First-principles data

A nanosheet of WMoTe₄ was studied in WC, where its electronic DOS in a window of about ±0.4 eV centered on the Fermi energy equals 0.255 states/eV per atom.
The point defect Mn_Fe in full-Heusler TaFe₂Al (space group Fm3̄m, no. 225) (1 in 16) was studied in revTPSS (remark: doubtful), where its total spin magnetic moment of the cell equals 0.337 Bohr magnetons and its maximum spin magnetic moment on a single atom equals 0.194 Bohr magnetons.
Within DFT (PBEsol), the (101) surface plane of LaRu₂P₂ (space group I4/mmm, no. 139) (7.5 Å film) is found to have a surface formation energy of 1.76 J/m^2.
SnGe₃S₂Te₂ (space group Pm, no. 6) was studied in SevenNet-l3i5 (machine-learned potential), where its volume equals 27.1 A^3/atom.
Within r²SCAN+rVV10, the (100) surface plane of ThOSe (space group P4/nmm, no. 129) (4.0 Å film) is found to have a computed smallest direct gap of 3.378 eV. When bulk ThOSe (P4/nmm) is measured, the band gap is 1.65 eV (single crystal, single-crystal optical absorption).
Within DFT (PBEsol), Heusler MnCo₂Si is found to have a length of lattice vector a of 5.560 Å, a D_calc of 7.764 g/cc, a mean NN distance of 2.407 Å and a minimum distance between any two atoms of 2.407 Å. In the lab, it shows a = 5.654 Å (L2_1 Heusler).
The point defect Se_S (site 2 of 5) in a sheet of Hf₂Zr₃S₁₀ (1 in 20) was studied in r2SCAN meta-GGA, where its computed widest band gap in the vicinity of the Fermi level equals 1.523 eV and its computed energy separation between the highest filled and lowest empty states equals 1.523 eV.
Ti₂SiGe (space group P6̄m2, no. 187) was studied in DFT (PBEsol) (remark: without LO-TO splitting), where its highest phonon wavenumber at q = 0 (without LO–TO splitting) equals 408 cm^-1.
Within DFT (PBEsol), the point defect Vac_H⁰ in epsilon-HfH₂ (24-atom cell, H-rich) is found to have a formation enthalpy of 0.80 eV.
Within DFT (PBEsol), PtSeTe (space group P3m1, no. 156) is found to have a length of lattice vector a of 3.920 Å, a cell length c of 4.915 Å, a D_calc of 10.20 g/cc, a mean NN distance of 2.601 Å and a minimum distance between any two atoms of 2.572 Å.
La₄Al₃GaO₁₂ (space group R3̄, no. 148) was studied in MACE-MPA-0 (machine-learned potential), where its B0 equals 185 GPa.
Within PBE0@PBE, a (10-10) film of CdTe (about 12 Å thick, with Se for the outermost Te) is found to have a computed smallest direct gap of 2.399 eV.
Within DFT (PBEsol), a neutral O vacancy (3-fold site) in MgV2O6 (space group Amm2) (36-atom cell) is found to have a mean outward relaxation of the nearest neighbours around the defect of 0.410 Å and a largest displacement of a host atom of 1.292 Å.
C substituting for N (next to 3 Al and 3 Sc) in YScAlN3 (space group P3m1) (1 in 12) was studied in r2SCAN meta-GGA, where its total spin magnetic moment of the cell equals 1 Bohr magnetons and its maximum spin magnetic moment on a single atom equals 0.317 Bohr magnetons.
Within HSE06@PBE, the point defect Vac_S⁰ in SnS₂ (space group Fd3̄m, no. 227) (24-atom cell) is found to have a computed widest band gap in the vicinity of the Fermi level of 1.164 eV and a computed energy separation between the highest filled and lowest empty states of 1.164 eV. In the lab, undoped SnS2 (hexagonal, P-3m1) shows a band gap of 2.22 eV (300 K).
Within DFT-LDA, the point defect Cd_In (site 3 of 3) in In₃Ga₂AlN₆ (space group P3m1, no. 156) (1 in 9) is found to have a computed widest band gap in the vicinity of the Fermi level of 0.348 eV and a computed energy separation between the highest filled and lowest empty states of 0.000 eV.
The (112̄0) surface plane of Cd₂SSe (space group P3m1, no. 156) (4.3 Å film) was studied in PET-MAD-S 1.6+D3(BJ) (machine-learned potential), where its surface formation energy equals 0.43 J/m^2.
Within DFT (PBE), PtCuAl₄ (space group I422, no. 97) is found to have a length of lattice vector a of 6.126 Å, a cell length c of 5.014 Å, a D_calc of 6.469 g/cc, a mean NN distance of 2.590 Å and a minimum distance between any two atoms of 2.507 Å.
P substituting for S in pyrite FeS2 (space group Pa-3) (12.5% P) was studied in SCAN, where its total spin magnetic moment of the cell equals 1 Bohr magnetons and its maximum spin magnetic moment on a single atom equals 0.319 Bohr magnetons.
Within DFT (PBE), the (010) surface plane of NbW₂SiGe₅ (space group Cm, no. 8) (4.7 Å film) is found to have a computed band gap of 0.00 eV.
Within DFT (PBE), the (101̄0) surface plane of greenockite (CdS) (10.9 Å film) is found to have a CBM depth below vacuum of 4.52 eV. Measurements on CdS (P63mc) find an electron affinity of 4.8 eV (single crystal, photoemission).
Within DFT (PBE), the (010) surface plane of cotunnite (PbCl₂) (space group Pnma, no. 62) (6.7 Å film) is found to have an E_vac − E_VBM of 7.21 eV.
S substituting for N in In3NPAs (space group P3m1) (1 in 4) was studied in MACE-MPA-0 (machine-learned potential), where its energy of substitution equals -2.23 eV.
Within r2SCAN meta-GGA, a sheet of γ-GaSe (space group R3m) (2 layers) is found to have a CBM depth below vacuum of 3.83 eV. Experiment gives GaSe (phase not stated) an electron affinity of 3.35 eV.